Simulation summary

Task: estimate the DFT-LDA result for the (10-11) surface of BaSi2 in P6/mmm (11.6 Å film).
Answer: calculated band gap 0.00 eV
In experiments on bulk BaSi2 (Pnma), the band gap is 1.24 eV (diffuse reflectance).

Task: estimate the rev-vdW-DF2 result for SrAg2GeSi in I4mm, No. 107 (remark: doubtful: it includes the strain energy of another functional's geometry).
Answer: formation enthalpy -0.30 eV per atom

Task: estimate the r2SCAN meta-GGA result for a neutral Sr-on-Mg antisite in Sr3MgAl8 in R3m (48-atom cell).
Answer: near-Fermi-level density of states (DOS, window half-width ≈ 0.4 eV) 0.494 states/eV per atom

Q: What does DFT-LDA give for the (11-20) face of IrPd5 intermetallic in P-6m2, No. 187 (5.5 Å thick)?
A: The E_vac − EF is 5.33 eV.